Calculated properties

| compound | space group | case | functional | remark | result | observed |
|---|---|---|---|---|---|---|
| ordered W<sub>0.5</sub>Mo<sub>0.5</sub>Se<sub>0.5</sub>TeS<sub>0.5</sub> | P3m1 | (0001) biaxial strain, ε<sub>∥</sub> = +1.5%, ε<sub>⊥</sub> = 0 | GW (G0W0 from PBE) | doubtful | theoretical E<sub>g</sub> 0.75 eV | - |
| ordered HgSe<sub>0.25</sub>Te<sub>0.5</sub>S<sub>0.25</sub> | Pm | Pm ordering, 62% unlike pairs | PBEsol | - | total energy with respect to the Pm configuration with 46% unlike-atom pairs 8.238 meV per atom | - |
| ordered ScIn<sub>0.5</sub>Al<sub>0.5</sub>O<sub>3</sub> | P-6m2 | - | SevenNet-l3i5+D3(BJ) (machine-learned potential) | - | cell volume per atom 11.8 Å³ per atom | - |
| NaBaZrBiO6 | P4/nmm | -1.5% uniaxial strain along [110], other dimensions held | r2SCAN | doubtful | reciprocal of the direction-averaged inverse hole effective mass 1.423 m0 | - |
| NaGe3 | Pm-3m | - | PBEsol | - | crystallographic density D<sub>x</sub> 5.292 g/cc; average nearest-neighbor distance 2.990 angstrom; lattice parameter along the a axis 4.228 angstrom; mean Ge-site bond distance (CN = 12) 2.990 angstrom | - |
| Au<sub>5</sub>CuSn<sub>6</sub> | P-3m1 | - | LDA | - | E<sub>f</sub> -0.20 eV atom⁻¹ | - |
| AlV<sub>2</sub>O<sub>4</sub> | Fd-3m | Imma symmetry before relaxation | HSE06 | not the ground state | theoretical E<sub>g</sub> 0.00 eV | - |
| rock-salt SnSe | Fm-3m | - | r2SCAN | - | bulk modulus 54 GPa | SnSe (Pnma): bulk modulus = 31 GPa (isothermal) |